{"formula": "Ca3Ag2Zn2P4", "sg": "P-3m1", "xc": "DFT (r2SCAN)", "theoretical band gap [eV]": 0.00}
{"formula": "RbCaSbCl6", "sg": "P312", "xc": "rSCAN", "theoretical smallest direct gap [eV]": 3.886}
{"formula": "Ca2Cd4Zn3Ga", "sg": "P-4m2", "xc": "MACE-MPA-0 (machine-learned potential)", "lowest optical phonon at the zone centre (negative if imaginary) [cm⁻¹]": 27.13}
{"formula": "HfSnS4", "sg": "C2/m", "case": "-3% biaxial strain in the (100) plane", "xc": "DFT (LDA)", "theoretical band gap [eV]": 0.00}
{"formula": "MnCo5Ga6", "sg": "Immm", "xc": "PET-OMat-S (machine-learned potential)", "remark": "without LO-TO splitting", "highest zone-center phonon frequency [cm-1]": 268}
{"formula": "C9H5N", "sg": "P-1", "case": "at 2 GPa", "xc": "GW (G0W0@r²SCAN)", "theoretical band gap [eV]": 4.89}
{"formula": "C9H3I2NO2S", "sg": "C2/c", "xc": "rVV10", "volume [Å³/atom]": 14.7}
{"formula": "C16H12Te2", "sg": "P21", "xc": "r²SCAN+D3(BJ)-ATM", "formation energy [eV/atom]": 0.02}
{"formula": "Mn6BGe2", "sg": "P-62m", "case": "+1% uniaxial strain along [11-20]", "xc": "DFT (PBEsol)", "theoretical band gap [eV]": 0.00}
{"formula": "OsNi12Ga3", "sg": "P4/mmm", "xc": "DFT (PBEsol)", "volume [Å³/atom]": 11.0}
{"formula": "Ga5AlN3As3", "sg": "P3m1", "case": "+2.4% biaxial strain in the (0001) plane, other dimensions held", "xc": "hybrid DFT (HSE06)", "density of states within about 0.4 eV of the Fermi level [states/eV per atom]": 0.067}
{"formula": "Mg2SnGeO6", "sg": "C2/m", "xc": "rigid-ion Morse (force field)", "volume [Å³/atom]": 10.2}
{"formula": "Co4Ni3Ga", "sg": "I4/mmm", "case": "-1% biaxial strain in the (001) plane", "xc": "DFT (PBEsol)", "lattice constant a [Å]": 3.420, "lattice constant c [Å]": 14.48, "density [g/cm³]": 9.441, "mean distance to the nearest neighbour [Å]": 2.419, "shortest distance from Co to its first shell of neighbours [Å]": 2.418, "longest distance from Co to its first shell of neighbours [Å]": 2.531}
{"formula": "VTa2SiC4", "sg": "R3m", "case": "on the lattice of ZrTa2SiC4", "xc": "DFT (PBEsol)", "theoretical band gap [eV]": 0.00}
{"formula": "HfSn3S7Se", "sg": "R3m", "case": "-2.4% biaxial strain in the (0001) plane", "xc": "hybrid DFT (HSE06)", "theoretical band gap [eV]": 1.36}
{"formula": "RhAu8", "sg": "I4/mmm", "case": "-1.5% uniaxial strain along [001]", "xc": "DFT (r2SCAN)", "volume [Å³/atom]": 17.1}
{"formula": "AuPb", "sg": "P63/mmc", "case": "on the lattice of AuSn", "xc": "hybrid DFT (HSE06)", "theoretical band gap [eV]": 0.00}
{"formula": "Hf2InGe", "sg": "P4/mmm", "xc": "vdW-DF-C09", "density of states within about 0.2 eV of the Fermi level [states/eV per atom]": 0.376, "mean Fermi velocity [10⁵ m/s]": 5.752}
{"formula": "A15 Mo3Si", "sg": "Pm-3n", "case": "-3% uniaxial strain along [001]", "xc": "DFT (r2SCAN)", "volume [Å³/atom]": 14.4, "measured": "unstrained Mo3Si (Pm-3n): volume = 14.58 Å³/atom (diffraction)"}
{"formula": "SrMnTeO6", "sg": "P312", "xc": "PBEsol+DMFT", "theoretical band gap [eV]": 2.75}
{"formula": "Zn2Cd3S3Se2", "sg": "R3m", "xc": "DFT (r2SCAN)", "theoretical band gap [eV]": 1.03}
{"formula": "CoPtPdCu", "sg": "F-43m", "xc": "DFT (r2SCAN)", "density of states within about 0.2 eV of the Fermi level [states/eV per atom]": 1.401, "mean Fermi velocity [10⁵ m/s]": 1.798, "spin polarisation near the Fermi level [%]": -88.03, "largest spin moment on one atom [μB]": 2.260}
{"formula": "Cu2CdGeSe2Te2", "sg": "Fmm2", "xc": "PET-OMAD-S (machine-learned potential)", "shear modulus (Hill average) [GPa]": 19.68, "Young's modulus (Hill average) [GPa]": 52.87, "Poisson's ratio (Hill average)": 0.344, "longitudinal speed of sound in a polycrystal [km/s]": 3.722, "transverse speed of sound in a polycrystal [km/s]": 1.817, "elastic Debye temperature [K]": 207.1}
{"formula": "CoNiB2", "sg": "Pmc21", "xc": "DFT (LDA)", "density of states within about 0.2 eV of the Fermi level [states/eV per atom]": 0.590}